With r2SCAN0, we obtain for HfZr2Se6 (space group P-31c) a theoretical band gap of 2.0 eV.

With DD-PBE0, we obtain for AgCdAlTe3 (space group Cm) (+1.6% biaxial strain in the (001) plane) a theoretical band gap of 1.0 eV.

With r²SCAN, we obtain for calcium platinum oxide (CaPtO3) (space group P6_3mc) a theoretical band gap of 2.3 eV.

With HSE, we obtain for LaAlTeSe (space group Pm) a theoretical band gap of 0.7 eV.

With HSE, we obtain for Ag1 Ga1 Mg2 O3 Se1 (space group Cm) a theoretical band gap of 1.9 eV.

With r²SCAN, we obtain for ScGaN2 (space group P3m1) (at 3 GPa) a theoretical band gap of 2.6 eV.

With LDA, we obtain for Mg3SnGe5P6 (space group Cm) a theoretical band gap of 0.0 eV.

With rVV10, we obtain for Ge2 O6 Pb1 Sr1 (space group Fm-3m) a theoretical band gap of 0.0 eV.

With HSE12s, we obtain for titanium ruthenium silicide (TiRuSi) (space group Pnma) (ε_[010] = -2%, uniaxial) a theoretical band gap of 0.0 eV.

With HSE, we obtain for lonsdaleite (carbon) a theoretical band gap of 4.3 eV. As measured, C (diamond) has a band gap of 5.47 eV (near room temperature).

Calculations on nitrogen (N) (space group Cmcm) (under 3 GPa) with PBEsol+D3(BJ) yield a theoretical band gap of 6.4 eV. Measurements on N2 (Pa-3) find an optical gap of 8.5 eV (film, 6 K, VUV absorption).

Calculations on Mg2SnS4 (space group I-42m) (+2.4% biaxial strain in the (100) plane) with GGA-PBEsol yield a theoretical band gap of 2.3 eV. Experimentally, unstrained Mg2SnS4 (orthorhombic, Pnma) has a band gap of 2.05 eV (approximate).